Calculations on MoPt2Si3 (Pmc21) (+2% uniaxial strain along [100]) with LAK yield a density of states within about 0.4 eV of the Fermi energy of 0.188 states/eV per atom. With PBE, we obtain for ordered Hf₀.₂₅Zr₀.₇₅S₂ (#111) a cell volume per atom of 20.6 Å³/atom. Calculations on zinc-blende SiGe (F-43m) (-1.5% biaxial strain in the (001) plane) with GW (G0W0@PBE) yield a calculated bandgap energy of 0.83 eV. In experiments on Si0.5Ge0.5 (alloy, amorphous), the optical gap is 1.45 eV (film, hydrogenated a-Si,Ge:H, about 50 at.% Ge, glow discharge, Tauc plot). With SevenNet-0 (machine-learned potential), we obtain for PtPdNi₂Si₄ (platinum palladium nickel silicide) (#6) a cell volume per atom of 13.7 Å³/atom. Calculations on Au₈S (gold sulfide) (#216) (at 4 gigapascals) with LAK yield a density of states within about 0.2 eV of the Fermi energy of 0.108 states/eV per atom. Calculations on wurtzite MgO with PBE0@PBE yield a calculated bandgap energy of 5.79 eV. Experiment gives MgO (rock-salt, Fm-3m) a band gap of 8.0 eV (approximate value). Calculations on Ce2NAs (P3m1) with PBEsol yield a largest single-site spin moment (m_max) of 0.796 Bohr magnetons. Calculations on ordered Hf₀.₄Ti₀.₆N (#12) with r2SCAN yield a shortest bond length from N to its first coordination sphere of 2.124 Å and a d_max from N to its first coordination shell of 2.225 Å. With GFN1-xTB (tight binding), we obtain for NbW₂MoS₈ (niobium tungsten molybdenum sulfide) (#25) (under biaxial strain of +1% in the (010) plane) a cell volume per atom of 17.3 Å³/atom. With WC, we obtain for AgAl intermetallic (#187) (under biaxial strain of +0.8% in the (0001) plane) a density of states within about 0.2 eV of the Fermi energy of 0.242 states/eV per atom and a Fermi-surface average of v_F of 9.652 10⁵ m/s. Calculations on KAgO (potassium silver oxide) (#139) with PET-OMAD-S (machine-learned potential) yield a cell volume per atom of 21.6 Å³/atom. Experimentally, KAgO (I4/mmm) has a volume of 22.40 Å³/atom (diffraction). With revPBE+D3(BJ), we obtain for BrK₁₀N₃ (#187) (remark: doubtful: it includes the strain energy of another functional's geometry) an E_f of 0.13 eV/atom. With MACE-MPA-0+D3(BJ) (machine-learned potential), we obtain for AgOSeY (#109) an E_f of -1.56 eV/atom. Calculations on AlBN2 (R3m) (+1% biaxial strain in the (0001) plane) with GW (G0W0@PBE) yield a calculated bandgap energy of 4.65 eV. With HSE06@PBE, we obtain for a 2D sheet of ordered PtSe₁.₅S₀.₅ a calculated smallest direct gap of 2.231 eV. With PBE+U, we obtain for CoInMnO₄ (cobalt indium manganese oxide) (#15) an E_f of -1.78 eV/atom. With MACE-MPA-0 (machine-learned potential), we obtain for FeCoPd₂ intermetallic (#225) a lowest optical-branch frequency at the BZ center (negative for an imaginary mode) of 118.9 cm^-1. With PBEsol, we obtain for Na₂Ag₃Cl₅ (sodium silver chloride) (#12) an a-axis lattice constant of 12.90 Å, a cell parameter along the b axis of 3.925 Å, a lattice constant c of 9.408 Å, a density of 4.359 g cm⁻³, an avg. NN distance r_NN of 2.730 Å and a β angle of the conventional unit cell of 119.0 °. With HSE06, we obtain for CuPt-ordered InP₀.₅As₀.₅ (under biaxial strain of +3% in the (101̄0) plane) a calculated bandgap energy of 0.36 eV. Calculations on L11 CuNi (#166) with EAM (force field) yield a cell volume per atom of 11.4 Å³/atom. With PBE, we obtain for shandite Co₃S₂Sn₂ (under biaxial strain of +3% in the (101̄0) plane) a magnetic moment per atom of 0.14 μ_B/atom. Experimentally, unstrained Co3S2Sn2 (shandite, R-3m) has a saturation moment per atom of 0.12 μB (single crystal, 5 K, VSM hysteresis loop with fit). Calculations on a 2D sheet of ClOV with r2SCAN+rVV10 yield a largest single-site spin moment (m_max) of 1.875 Bohr magnetons. With PBEsol, we obtain for ordered Cd₀.₅Zn₀.₅S (#156) a cell volume per atom of 21.9 Å³/atom. Calculations on ordered Sn₀.₅Si₀.₅O₂ (#187) with r2SCAN+D3(BJ) yield a conduction-band effective mass of 0.58 m0.